[r2SCAN] W in P6/mmm, #191: volume per atom = 16.3 Å³/atom [observed: W (Im-3m): volume = 15.85 Å³/atom (298 K, diffraction)]
[MACE-MPA-0 (machine-learned potential)] Pt2Al3 in P-3m1, +1% uniaxial strain along [0001]: volume per atom = 16.2 Å³/atom
[r2SCAN] GaAlSb2 in P-4m2, +1.2% biaxial strain in the (001) plane: volume per atom = 29.6 Å³/atom
[r2SCAN] In2Pt in Fm-3m, #225: volume per atom = 21.9 Å³/atom [observed: volume = 21.48 Å³/atom (diffraction)]